Simulation summary

Calculations on 1T-vanadium disulfide (4.5 GPa) with r2SCAN meta-GGA yield a density of states within about 0.2 eV of the Fermi energy of 0.678 states/eV per atom and a ⟨v$_{F}$⟩ of 3.416 10⁵ m/s.

Calculations on rocksalt titanium carbide with MEAM (force field) yield a volume per atom of 10.8 Å³/atom. In the lab, TiC (Fm-3m) shows a volume of 10.13 Å³/atom (diffraction).

With r2SCAN meta-GGA, we obtain for CaBPO5 [P3221] a ΔH$_{f}$ of -2.92 eV/atom.

With r2SCAN meta-GGA, we obtain for HfZrB [P2/m] an a-axis lattice constant of 5.518 Å, a lattice constant b of 3.181 Å, a c lattice constant of 11.47 Å, a ρ of 9.373 g/cc, an average nearest-neighbor distance ⟨d$_{NN}$⟩ of 2.477 Å and a conventional unit cell angle β of 99.03 deg.

With MACE-MPA-0+D3(BJ) (machine-learned potential), we obtain for krypton (Kr) [Fm$\bar{3}$m] a modulus of rigidity (Hill average) of 1.15 GPa, a Young's modulus (Voigt–Reuss–Hill average) of 2.98 GPa, a stiffness matrix element C11 of 3.37 GPa, a stiffness matrix element C12 of 2.05 GPa, a stiffness matrix element C44 of 1.66 GPa and a Hill-averaged Poisson ratio of 0.300.

With r2SCAN meta-GGA, we obtain for ordered Cd$_{0.2}$Hg$_{0.2}$Zn$_{0.6}$Se [Imm2] a m$_{e}$* of 0.09 m_e.

With r2SCAN meta-GGA, we obtain for Tl$_{2}$ZnF$_{4}$ [I4/mmm] an optical absorption threshold at 10 per micron of 4.276 eV, a R(589 nm) of 10.16 %, an index of refraction at 589 nm of 1.936, an optical constant k at λ = 589 nm of 0.000, an index of refraction at 193 nm of 1.851 and an optical constant k at λ = 193 nm of 0.756.

Calculations on rocksalt lanthanum monosulfide [Fm$\bar{3}$m] with DFT (PBEsol) yield a density of states within about 0.2 eV of the Fermi energy of 0.549 states/eV per atom, a ⟨v$_{F}$⟩ of 7.195 10⁵ m/s, a modulus of rigidity (Hill average) of 43.34 GPa, a Young's modulus (Voigt–Reuss–Hill average) of 112.1 GPa, a stiffness matrix element C11 of 222.1 GPa and a stiffness matrix element C12 of 24.69 GPa.

Calculations on AgHgSI [Pmma] (+0.8% biaxial strain in the (001) plane) with SCAN yield a hole conductivity effective mass (directional harmonic mean) of 1.363 m_e and a mean in-plane stress (negative in compression) of 0.318 GPa.

With HSE06+D3(BJ), we obtain for C18H12CuS12 [P-1] a density of states within about 0.4 eV of the Fermi energy of 0.110 states/eV per atom.

With HSE06 hybrid DFT, we obtain for PbO2 [Pnma] (-1.5% biaxial strain in the (010) plane) (remark: doubtful) a theoretical bandgap energy of 0.40 eV. Experiment gives unstrained PbO2 (β, P42/mnm) an optical gap of 1.7 eV.

With HISS, we obtain for BiSb5S2Te7 [Cm] a theoretical bandgap energy of 0.60 eV.